Computed values

LDA run on Ba2 O6 Pb1 Sn1 (Fm-3m) finished: formation energy = -2.30 eV/atom
PBE+D3 run on O3 Si1 Zn1 (Cm), +2% [001] uniaxial strain finished: calculated direct band gap = 1.163 eV
PET-MAD-S 1.6 (machine-learned potential) run on ordered AlAs0.8Sb0.2 (I-4m2), -0.5% isotropic strain within the (001) plane finished: E(ε) − E(0) = 0.369 meV per atom, average of the two in-plane principal stresses (tension taken as positive) = -0.491 GPa
vdW-DF-cx run on Co6 Fe1 Mn1 (P4/mmm) (remark: doubtful) finished: density of electronic states g(E) within roughly 0.2 eV on either side of the Fermi level = 1.349 states/eV per atom, spin polarisation in the vicinity of the Fermi level = -29.93 %, maximum local spin moment = 2.515 μ_B
rev-vdW-DF2 run on Ge2 S5 Sb1 V1 (P3m1) finished: calculated density = 4.351 g/cm³, average nearest-neighbor distance ⟨d_NN⟩ = 2.579 Å, cell parameter a = 3.749 Å, c-axis length = 15.00 Å, mean distance between the S site and its first-shell neighbors = 2.625 Å
rSCAN run on 6H-ZnSe (P63mc), started as P63mc finished: energy relative to wurtzite = -2.38 meV per atom
MACE-MPA-0 (machine-learned potential) run on Mo1 Ta1 (Cmmm), -0.8% isotropic strain within the (001) plane finished: volume per atom = 16.7 Å3/atom
MS2 run on D022 TaAl3 (I4/mmm) finished: density of electronic states g(E) within roughly 0.2 eV on either side of the Fermi level = 0.153 states/eV per atom, average electron speed at the Fermi level = 3.537 10⁵ m/s
PBE run on Hf3 N8 Si3 (R3), +0.75% [0001] uniaxial strain finished: average electron effective mass = 0.91 m₀
PBEsol run on Al1 Ga2 N3 (P3m1), -1% [11-20] uniaxial strain finished: hole effective mass (harmonic mean over directions) = 0.593 m₀, E(ε) − E(0) = 1.082 meV per atom, uniaxial stress (tension positive) = -3.047 GPa
PBEsol run on K4Ag2AsBi (Amm2), +3% biaxial strain in the (001) plane, other dimensions held (remark: without LO-TO splitting) finished: maximum zone-center phonon frequency (no LO-TO splitting) = 208 cm^-1
PET-MAD-S 1.6 (machine-learned potential) run on HfZrO4 (Pc), -1.5% biaxial strain in the (001) plane finished: E(ε) − E(0) = 7.480 meV per atom, average of the two in-plane principal stresses (tension taken as positive) = -7.318 GPa
EAM (force field) run on Co3Ni (P2/m), +1.5% uniaxial strain along [001] finished: E(ε) − E(0) = 1.731 meV per atom, uniaxial stress (tension positive) = 3.042 GPa
r2SCAN+D3(BJ) run on wurtzite SiC (remark: doubtful: it includes the strain energy of another functional's geometry) finished: E − E(Cm) = -304.7 meV per atom
PET-OMat-S+D3(BJ) (machine-learned potential) run on Cd1 Se3 Zn2 (P3m1) finished: volume per atom = 24.6 Å3/atom
PBE run on Ag1 K2 Te4 V1 (Fddd) finished: average electron effective mass = 1.52 m₀
PBEsol run on Mo1 Nb1 Si6 Ti1 (P2), -1.2% isotropic strain within the (001) plane finished: cell parameter a = 4.635 Å, lattice constant b = 6.415 Å, c-axis length = 4.702 Å, calculated density = 5.520 g/cm³, average nearest-neighbor distance ⟨d_NN⟩ = 2.505 Å, distance from niobium to the closest atom in its first coordination shell = 2.566 Å
r2SCAN run on C1 Ge2 Si2 Zr1 (Imm2) finished: volume per atom = 19.3 Å3/atom
r2SCAN run on SnV3O7 (P21/m) finished: magnetic moment per atom = 0.27 μ_B/atom
PET-MAD-S 1.6 (machine-learned potential) run on Sb1 Sn1 (Fm-3m), constrained to the SnAs lattice finished: isotropic shear modulus μ (Hill approximation) = 47.55 GPa, polycrystalline Young's modulus (Hill) = 127.3 GPa, elastic modulus C11 = 284.8 GPa, elastic modulus C12 = 54.60 GPa, elastic modulus C44 = 23.76 GPa
GFN1-xTB (tight binding) run on ordered Sn0.5Ge0.25Si0.25 (P-4m2), +1% isotropic strain within the (001) plane finished: E(ε) − E(0) = 1.215 meV per atom, average of the two in-plane principal stresses (tension taken as positive) = 0.722 GPa
rVV10 run on Ge1 Sb1 Sc1 Se5 Sn1 (P3m1) finished: average electron effective mass = 0.55 m₀
PBEsol run on cubic double perovskite Ba2CaMoO6 finished: cell parameter a = 8.364 Å, calculated density = 5.751 g/cm³, average nearest-neighbor distance ⟨d_NN⟩ = 2.162 Å [lab value: a = 8.38 Å (diffraction)]
GW (G₀W₀@PBE) run on α-B, +1.5% [1-100] uniaxial strain finished: calculated bandgap energy = 2.11 eV [lab value: unstrained B (β, R-3m): band gap 1.5 eV (300 K)]